Crystal; Space group; Case; measured; Theory; Remark; Result
ordered Mg0.25Hg0.75Se0.25Te0.75; #160; -; -; PBEsol; without LO-TO splitting; highest phonon wavenumber at q = 0 (without LO–TO splitting) 278 cm⁻¹
Mg5Y; #65; +2.4% shear strain between [001] and [100]; -; MEAM (force field); -; lowest zone-center optical phonon frequency (negative if imaginary) 110.8 cm⁻¹
Ag3AuSe2; #155; -; Ag3AuSe2 (I4132): band gap 0.9 eV (powder, diffuse reflectance); DD-RSH-CAM; -; calculated direct band gap 2.109 eV
YScCu2Ga2; P-3m1; at 6 GPa; -; LDA; -; electronic density of states near the Fermi level (within about 0.2 eV) 0.511 states/eV per atom
Al2B2P3As; #156; +4.5% shear strain between [0001] and [11-20]; -; r²SCAN; -; lowest zone-center optical phonon frequency (negative if imaginary) 68.80 cm⁻¹
HfRh2Ni; #123; -; -; PBEsol; -; Debye temperature from elastic constants 405.8 K
BeMg3SeTeS2; #8; +1.6% uniaxial strain along [010]; -; HSE06+BSE; -; real part of the complex refractive index at 589 nm with excitonic effects 2.503
GeSi5; #12; -; -; r²SCAN; -; calculated direct band gap 0.812 eV
1T-TaS2; -; -; TaS2 (Fmm2): volume 35.06 Å³/atom (diffraction); r2SCAN+D3(BJ); -; volume 19 A^3/atom
Pb3Zr2TiO9; #156; -; -; PBEsol; without LO-TO splitting; highest phonon wavenumber at q = 0 (without LO–TO splitting) 786 cm⁻¹
MgIn3; #221; -; -; r²SCAN; -; "elastic modulus C44 9.48 GPa; Poisson's ratio νH in the Hill approximation 0.403; longitudinal sound velocity vl (polycrystalline) 3.031 km s⁻¹; isotropic aggregate VS 1.221 km s⁻¹; Debye temperature from elastic constants 142.3 K"
ordered ZrSe0.75S1.25; #8; -; -; optB88-vdW; -; electron effective mass 0.58 m_0